{"formula": "Sr4PtAs2", "sg": "I-42d", "case": "temperature: 600, bands: hse06, doping: 19", "xc": "Boltzmann transport at a constant relaxation time (r2SCAN's bands fitted to HSE06's, with spin-orbit coupling)", "Seebeck coefficient at 600 K and a hole concentration of 10¹⁹ cm⁻³ in the constant relaxation time approximation [μV K⁻¹]": 506, "conductivity effective mass m*c for 10¹⁹ cm⁻³ p-type doping at 600 K [m0]": 2.30, "p-type complexity factor Nv*K* at 600 K and p = 10¹⁹ cm⁻³": 1.2, "maximum p-type power factor at 600 K (τ = 10 fs) [μW/(cm K²)]": 16.1, "p-type PF_max (best axis, 600 K, τ = 10 fs) [μW/(cm K²)]": 16.8, "p-type PF_best/PF_worst at 600 K and the optimal doping for the best axis": 1.1}
{"formula": "STe8", "sg": "C2", "case": "temperature: 300", "xc": "r2SCAN+rVV10", "r2SCAN BTE lattice thermal conductivity along c at room temperature [W/m-K]": 1.20}
{"formula": "Mg2GeP2Se", "sg": "I-4m2", "case": "temperature: 300", "xc": "r2SCAN+rVV10", "r2SCAN-BTE phonon thermal conductivity at room temperature, maximised over all directions [W/m-K]": 18.53, "isotopically pure average lattice thermal conductivity at room temperature (r2SCAN, BTE) [W/m-K]": 15.48, "fractional four-phonon contribution to the inverse lifetime of heat-carrying phonons at room temperature from Boltzmann transport theory at the r2SCAN level [%]": 10.8, "cutoff MFP giving half of the total lattice thermal conductivity at room temperature by the BTE with the r2SCAN meta-GGA [nm]": 47.9, "κph,a (300 K, r2SCAN BTE) [W/m-K]": 18.53, "κL along b at room temperature (r2SCAN, phonon BTE) [W/m-K]": 18.53}
{"formula": "B12Sc8Zn3", "sg": "Imm2", "xc": "r²SCAN", "density [g/cm^3]": 4.23, "E_compound − E_competing phases [meV atom⁻¹]": 43, "cohesive energy per atom [eV/atom]": 5.58, "electronic density of states at the Fermi level N(EF) [per eV per atom]": 0.30}
{"formula": "KTaO3", "sg": "Pm-3m", "case": "temperature: 300", "xc": "HSE", "κL along c at room temperature (HSE06, phonon BTE) [W/m-K]": 6.58, "observed": "thermal conductivity 13.1 W/(m K) (300 K)"}
{"formula": "cubic perovskite Br3CdCs", "xc": "HSE", "calculated Eg [eV]": 1.94, "observed": "Br3CdCs (P63/mmc): optical gap 4.1 eV (experimental value quoted from earlier work)"}
{"formula": "LiCu2VSe4", "sg": "P-42m", "xc": "r²SCAN", "volume per atom [Å³/atom]": 23.8}
{"formula": "Sc3Se2Si", "sg": "Immm", "case": "(010)-oriented surface", "xc": "r²SCAN", "vacuum work function [eV]": 3.04}
{"formula": "AgIn2NaSe4", "sg": "P2/c", "xc": "phonons at Γ and the response to a field (r2SCAN+rVV10)", "static dielectric constant used in AMSET": 22.1, "effective POP energy [meV]": 21}
{"formula": "C3Ti5Zr", "sg": "C2/m", "xc": "r²SCAN", "bulk resistivity at room temperature [μΩ cm]": 41.8}
{"formula": "rhombohedral perovskite KNbO3", "case": "(10-10)-oriented surface", "xc": "r²SCAN", "surface energy [J/m2]": 0.91}
{"formula": "zinc-blende MgS", "xc": "r2SCAN+rVV10", "formation energy [eV/atom]": -1.64, "observed": "MgS (rock salt, Fm-3m): formation enthalpy -346 kJ/mol"}